First-principles data

Within r²SCAN, the (111) surface of Li15Pb4 (I-43d) (remark: on the Li3Pb side of (111), N next to Li, H to Li and Pb) is found to have a NH3 dissociation barrier relative to the adsorbed molecule at the r2SCAN level of 0.81 eV, a NH3 dissociation TS energy (r2SCAN) of -0.021 eV and a r2SCAN dissociative adsorption energy of NH3 (adjacent fragments) of -1.01 eV.

Within HSE06, the neutral point defect V(S) in LiCd2InS4 (No. 8) is found to have a total magnetic moment difference (cell with one vacancy minus perfect cell) of 0.00 μB.

The (10-14) surface plane of ordered Mg0.5Hg0.5Te (No. 160) was studied in r2SCAN+rVV10, where its surface formation energy equals 0.40 J/m².

Within vdW-DF-cx, Pd2S3 (No. 59) is found to have a vacuum level difference across the freestanding monolayer of 0.00 eV.

The (211) surface plane of ScFeB4 (No. 55) (NM calculation) was studied in r²SCAN, where its surface formation energy equals 2.57 J/m².

Within r²SCAN, Sc5Ga2Sb (No. 140) is found to have an elongation of the crystal's equilibrium form of 1, a flatness of the Wulff construction of 1.229, an average surface energy of the equilibrium crystal shape of 1.24 J/m², a 5 nm particle formation energy of -0.525 eV atom⁻¹ and a sphericity (Wulff construction) of 0.97.

Within HSE06, Nd(OH)2Cl (neodymium dihydroxychloride) (No. 11) (remark: 4f levels left out) is found to have a calculated energy gap of 6.45 eV.

Measurements on RuS2 (Pa-3) find a volume of 14.72 Å³/atom (diffraction). Within r2SCAN+rVV10, pyrite-type ruthenium disulphide is found to have a mean atomic volume of 14.8 Å3/atom.